First-principles data

According to a hybrid's calculation of manganese's light (HSE06 ΔSCF on r²SCAN+U's structure, scaled to measurement), CaYO(BO3) [Pnma] has an energy of Mn²⁺'s emission of 1.999 eV.